Computed values

r²SCAN+SOC gives the point defect Tl(Sn) in La5O12Sn2 (No. 12) (sublattice concentration 1/4) (remark: doubtful: it includes the strain energy of another functional's geometry) a substitutional energy of 5.32 eV. r²SCAN gives the point defect Cr(Mn) in Ga5Mn2 (No. 127) (sublattice concentration 1/12) a unit cell dimension a of 8.791 Å, a lattice parameter c of 2.691 Å, an average distance from the dopant site to its 12 nearest neighbors of 2.664 Å and a relative variation of the volume per atom of -0.196 %. HSE gives the neutral point defect Sb(As) in AsIn4Sb3 (No. 121) (32-site supercell) a calculated largest spacing between adjacent energy levels near the Fermi level of 0.279 eV and a calculated highest occupied to lowest unoccupied eigenvalue gap of 0.279 eV. rSCAN predicts that BiCuRb5Sb (No. 160) (remark: doubtful: it includes the strain energy of another functional's geometry) has an alloy formation enthalpy from the R-3m parent compounds Rb5CuSb2 and Rb5CuBi2 of 0.574 meV atom⁻¹. r²SCAN gives a (11-20)-oriented C2Mo3N2Ta surface (No. 187) (film 7.2 angstroms in thickness) a calculated band gap of 0.00 eV. r²SCAN+D3(BJ) predicts that a neutral S vacancy (next to 1 Hf and 2 V) in Hf2VSnS8 (P2/m) (36-atom cell) has a mean radial shift ⟨Δr⟩ of the defect's first neighbours (negative if inward) of 0.459 Å and a greatest distance moved by any host atom of 0.519 Å. TASK gives the neutral point defect V(Au) in Au2Cs3KP2 (No. 6) (32-site supercell) a net spin magnetization integrated over the cell of 0.907 Bohr magnetons and a highest spin magnetic moment among all atomic sites of 0.099 Bohr magnetons. r²SCAN predicts that a (11-20)-oriented Se2Y3 surface (No. 167) (film 13.7 angstroms in thickness) has a calculated band gap of 0.00 eV. r²SCAN predicts that FeHfP (No. 62) has a unit cell dimension a of 6.217 Å, a b-axis length of 3.715 Å, a lattice parameter c of 6.969 Å, a crystallographic density Dx of 10.95 g/cm^3, an average nearest-neighbour interatomic distance of 2.394 Å and a minimum nearest-neighbour distance of 2.268 Å. When it is measured, a = 6.247, b = 3.718, c = 7.137 Å (on the paper's own axes). HSE gives KMnO4 (potassium manganate(VII)) (No. 62) a ΔHf of -1.07 eV/atom. Measurements on it find a formation enthalpy of -837.2 kJ/mol, or -1.446 eV/atom (298.15 K). GAM gives rocksalt indium(III) phosphide a density of states within about 0.4 eV of the Fermi energy of 0.520 states/eV per atom. OFR2 gives MgCr5Se8 (F-43m) (remark: doubtful: the average over energy may be far from the value at the Fermi level itself, and can even change the other way) a density of states within about 0.4 eV of the Fermi energy of 0.294 states/eV per atom.